MoP2O7 (Pa-3): calculated and measured properties

Volume. Calculations give 14.2 Å³/atom with r2SCAN+U. Measurements give 12.53 Å³/atom (diffraction).